{"compound": "ferrosilite (ferrous metasilicate)", "space_group": "Pbca, #61", "method": "revPBE+D3", "remark": "D3 may have made this false; it relaxed far from the starting structure", "local spin moment on Fe [μ_B]": 3.38}
{"compound": "DyVO4", "space_group": "I41/amd", "lab value": "bulk modulus 140 GPa (from the elastic constants)", "method": "revPBE+D3", "bulk modulus K [GPa]": 135}
{"compound": "Fe3Al2Si4", "space_group": "Cmcm, #63", "method": "BEEF-vdW, with its ensemble's spread", "E_f [eV atom⁻¹]": -0.37}
{"compound": "B20 MnSi", "space_group": "P213", "lab value": "a = 4.56 Å (cubic)", "method": "r²SCAN", "a [Å]": 4.558}
{"compound": "BaLa2In2Se7", "space_group": "Pbam, #55", "method": "RPBE", "average volume per atom [Å3/atom]": 29.6}
{"compound": "iron orthosilicate", "space_group": "Pnma, #62", "lab value": "formation enthalpy -1479.9 kJ/mol, or -2.1912 eV/atom (fayalite, 298 K)", "method": "r²SCAN", "E_f [eV atom⁻¹]": -2.01}
{"compound": "hcp cadmium", "lab value": "bulk modulus 46.7 GPa (300 K)", "method": "GGA-PBE", "bulk modulus K [GPa]": 42}
{"compound": "BaSnS2", "space_group": "P21/c", "method": "RPBE", "remark": "it relaxed far from the starting structure", "E_f [eV atom⁻¹]": -1.28}
{"compound": "BiMnO3", "space_group": "C2/c", "lab value": "highest zone-centre phonon 628 cm⁻¹ (monoclinic distorted perovskite, single crystal, 10 K, infrared reflectivity)", "method": "r2SCAN+D3", "remark": "without LO-TO splitting", "highest phonon wavenumber at q = 0 (without LO–TO splitting) [cm^-1]": 557}
{"compound": "rocksalt lithium iodide", "system": "structure from r2SCAN with the rVV10 vdW correction", "lab value": "electronic permittivity 3.8", "method": "r2SCAN+rVV10 with independent particles and HSE06's gap", "high-frequency dielectric constant ε_∞": 4.11}
{"compound": "defect chalcopyrite zinc gallium selenide", "method": "BLYP", "average volume per atom [Å3/atom]": 26.9}
{"compound": "α-CoI2", "space_group": "P-3m1", "method": "LAK", "remark": "in its own antiferromagnetic order", "net magnetic moment μ [μB/atom]": 0.00}
{"compound": "niobium nitride", "space_group": "Fm-3m, #225", "lab value": "shear modulus 165 GPa (Voigt average of elastic constants measured by neutron scattering), Young's modulus 400 GPa (sound velocity), Poisson's ratio 0.26 (sound velocity), C11 608 GPa (295 K, neutron scattering), C12 134 GPa (295 K, neutron scattering)", "method": "AM05", "G (polycrystalline average) [GPa]": 143, "E_iso [GPa]": 376, "isotropic Poisson's ratio": 0.314, "C11 [GPa]": 748, "C12 [GPa]": 132, "C13 [GPa]": 132}
{"compound": "UB2", "space_group": "P6/mmm", "method": "LDA", "net magnetic moment μ [μB/atom]": 0.00}
{"compound": "rocksalt ytterbium monoselenide", "space_group": "Fm-3m, #225", "lab value": "bulk modulus 61 GPa (298 K)", "method": "PBE0", "bulk modulus K [GPa]": 50}
{"compound": "YAG (Y3Al5O12)", "space_group": "Ia-3d", "lab value": "shear modulus 114 GPa (single crystal, 295 K, from measured single-crystal elastic constants), Young's modulus 300 GPa (ceramic), Poisson's ratio 0.25 (garnet, single crystal, laser rod material), C11 333 GPa (cubic), C12 110.7 GPa (ultrasonic velocities)", "method": "PBE+D3", "G (polycrystalline average) [GPa]": 106, "E_iso [GPa]": 264, "isotropic Poisson's ratio": 0.250, "C11 [GPa]": 315, "C12 [GPa]": 107, "C13 [GPa]": 107}
{"compound": "Ba4Ge3S9Cl2", "space_group": "P63", "lab value": "volume 27.96 Å³/atom (293 K, diffraction)", "method": "r²SCAN", "average volume per atom [Å3/atom]": 28.9}
{"compound": "beta-triniobium octabromide", "method": "BLYP", "remark": "it relaxed far from the starting structure; the highest of several in any direction", "wavenumber of the LO mode at the zone centre [cm^-1]": 278}
{"compound": "L12 Pd3Sn", "space_group": "Pm-3m, #221", "method": "MS2", "E_f [eV atom⁻¹]": -0.54}
{"compound": "cerussite (lead carbonate)", "space_group": "Pnma, #62", "lab value": "volume 13.54 Å³/atom (diffraction)", "method": "optB86b-vdW", "average volume per atom [Å3/atom]": 13.5}
{"compound": "wurtzite AlN", "space_group": "P63mc", "lab value": "a = 3.11, c = 4.975 Å (hcp)", "method": "LAK", "a [Å]": 3.112, "c-axis lattice parameter [Å]": 4.993}
{"compound": "NbSbO4", "space_group": "Pna2_1, #33", "lab value": "volume 13.47 Å³/atom (diffraction)", "method": "PBE0", "average volume per atom [Å3/atom]": 13.7}
{"compound": "cobalt ferrite", "space_group": "Imma, #74", "lab value": "CoFe2O4 (Fd-3m): formation enthalpy -1089 kJ/mol (298 K)", "method": "r2SCANh", "E_f [eV atom⁻¹]": -1.74}
{"compound": "Heusler Ru2MnSi", "space_group": "Fm-3m", "method": "BEEF-vdW", "remark": "in its own antiferromagnetic order", "net magnetic moment μ [μB/atom]": 0.00}